1. LiH in Fm-3m, start: r²SCAN: G0W0@r2SCAN smallest vertical quasi-particle gap at the G₀W₀ level with an r²SCAN reference 5.46 eV, minimum direct gap minus fundamental gap from G0W0 on top of r2SCAN 0.00 eV
2. MgGaF3 in Pm-3m: G0W0@r2SCAN smallest vertical quasi-particle gap at the G₀W₀ level with an r²SCAN reference 6.61 eV, minimum direct gap minus fundamental gap from G0W0 on top of r2SCAN 0.03 eV
3. defect chalcopyrite CdAl2S4 in I-4, start: r²SCAN: G0W0@r2SCAN smallest vertical quasi-particle gap at the G₀W₀ level with an r²SCAN reference 4.64 eV, minimum direct gap minus fundamental gap from G0W0 on top of r2SCAN 0.04 eV [lab value: band gap 4.2 eV (tetragonal, approximate)]
4. α-quartz SiO2 in P3221, start: r²SCAN: G0W0@r2SCAN smallest vertical quasi-particle gap at the G₀W₀ level with an r²SCAN reference 10.06 eV, minimum direct gap minus fundamental gap from G0W0 on top of r2SCAN 0.31 eV [lab value: SiO2 (P42/mnm): optical gap 8.75 eV (single crystal, 290 K, optical absorption threshold)]
5. Cs2Al2O(PO4)2 in P-1: G0W0@r2SCAN smallest vertical quasi-particle gap at the G₀W₀ level with an r²SCAN reference 8.71 eV, minimum direct gap minus fundamental gap from G0W0 on top of r2SCAN 0.14 eV
6. Li3RhF6 in R3, start: r²SCAN: G0W0@r2SCAN smallest vertical quasi-particle gap at the G₀W₀ level with an r²SCAN reference 6.51 eV, minimum direct gap minus fundamental gap from G0W0 on top of r2SCAN 0.00 eV
7. CsLaCdS3 in Cmcm: G0W0@r2SCAN smallest vertical quasi-particle gap at the G₀W₀ level with an r²SCAN reference 4.09 eV, minimum direct gap minus fundamental gap from G0W0 on top of r2SCAN 0.00 eV
8. Sr2SeCl2 in P-3m1: G0W0@r2SCAN smallest vertical quasi-particle gap at the G₀W₀ level with an r²SCAN reference 5.72 eV, minimum direct gap minus fundamental gap from G0W0 on top of r2SCAN 0.00 eV
9. layered perovskite NaYTiO4 in P-421m: G0W0@r2SCAN smallest vertical quasi-particle gap at the G₀W₀ level with an r²SCAN reference 4.99 eV, minimum direct gap minus fundamental gap from G0W0 on top of r2SCAN 0.00 eV
10. Y2BrF5 in P21/c, start: r²SCAN: G0W0@r2SCAN smallest vertical quasi-particle gap at the G₀W₀ level with an r²SCAN reference 7.79 eV, minimum direct gap minus fundamental gap from G0W0 on top of r2SCAN 0.00 eV
11. Be4Al5B11O28 in P2, start: r²SCAN: G0W0@r2SCAN smallest vertical quasi-particle gap at the G₀W₀ level with an r²SCAN reference 10.55 eV, minimum direct gap minus fundamental gap from G0W0 on top of r2SCAN 0.00 eV
12. SrAgSF in P4/nmm: G0W0@r2SCAN smallest vertical quasi-particle gap at the G₀W₀ level with an r²SCAN reference 2.66 eV, minimum direct gap minus fundamental gap from G0W0 on top of r2SCAN 0.00 eV
13. monoclinic GaAlO3 in C2/m, start: r²SCAN: G0W0@r2SCAN smallest vertical quasi-particle gap at the G₀W₀ level with an r²SCAN reference 6.30 eV, minimum direct gap minus fundamental gap from G0W0 on top of r2SCAN 0.13 eV [lab value: GaAlO3 (alloy, R-3c): band gap 6.45 eV (film, XPS energy-loss onset)]
14. BPSe2S2 in P1: G0W0@r2SCAN smallest vertical quasi-particle gap at the G₀W₀ level with an r²SCAN reference 3.29 eV, minimum direct gap minus fundamental gap from G0W0 on top of r2SCAN 0.30 eV
15. K2PtF6 in Pnma, start: r²SCAN: G0W0@r2SCAN smallest vertical quasi-particle gap at the G₀W₀ level with an r²SCAN reference 7.34 eV, minimum direct gap minus fundamental gap from G0W0 on top of r2SCAN 0.06 eV
16. Ac4(AsO3)3(AsO4) in P1, start: r²SCAN: G0W0@r2SCAN smallest vertical quasi-particle gap at the G₀W₀ level with an r²SCAN reference 6.01 eV, minimum direct gap minus fundamental gap from G0W0 on top of r2SCAN 0.00 eV
17. Zn2GeO4 in I-42d, start: r²SCAN: G0W0@r2SCAN smallest vertical quasi-particle gap at the G₀W₀ level with an r²SCAN reference 4.51 eV, minimum direct gap minus fundamental gap from G0W0 on top of r2SCAN 0.05 eV [lab value: Zn2GeO4 (R-3): band gap 4.68 eV]
18. α-Zn3P2 in P42/nmc, start: r²SCAN: G0W0@r2SCAN smallest vertical quasi-particle gap at the G₀W₀ level with an r²SCAN reference 1.21 eV, minimum direct gap minus fundamental gap from G0W0 on top of r2SCAN 0.00 eV [lab value: band gap 1.5 eV (300 K, direct)]
19. O3-NaCoO2, start: r²SCAN: G0W0@r2SCAN smallest vertical quasi-particle gap at the G₀W₀ level with an r²SCAN reference 2.88 eV, minimum direct gap minus fundamental gap from G0W0 on top of r2SCAN 0.06 eV
20. Na2CdS2 in P-4m2, start: r²SCAN: G0W0@r2SCAN smallest vertical quasi-particle gap at the G₀W₀ level with an r²SCAN reference 3.03 eV, minimum direct gap minus fundamental gap from G0W0 on top of r2SCAN 0.00 eV
21. ScOF in Fddd: G0W0@r2SCAN smallest vertical quasi-particle gap at the G₀W₀ level with an r²SCAN reference 7.81 eV, minimum direct gap minus fundamental gap from G0W0 on top of r2SCAN 0.03 eV
22. Na2WO4 in Fd-3m, start: r²SCAN: G0W0@r2SCAN smallest vertical quasi-particle gap at the G₀W₀ level with an r²SCAN reference 7.87 eV, minimum direct gap minus fundamental gap from G0W0 on top of r2SCAN 0.00 eV
23. HgTh(AsO4)2 in I-4, start: r²SCAN: G0W0@r2SCAN smallest vertical quasi-particle gap at the G₀W₀ level with an r²SCAN reference 4.41 eV, minimum direct gap minus fundamental gap from G0W0 on top of r2SCAN 0.13 eV
24. Na2MoO4 in Fd-3m: G0W0@r2SCAN smallest vertical quasi-particle gap at the G₀W₀ level with an r²SCAN reference 7.51 eV, minimum direct gap minus fundamental gap from G0W0 on top of r2SCAN 0.04 eV [lab value: optical gap 4.57 eV (absorption edge from [F(R)hv]^2 plot, UV-Vis diffuse reflectance)]
25. LaCd3P3 in P63/mmc, start: r²SCAN: G0W0@r2SCAN smallest vertical quasi-particle gap at the G₀W₀ level with an r²SCAN reference 1.53 eV, minimum direct gap minus fundamental gap from G0W0 on top of r2SCAN 0.46 eV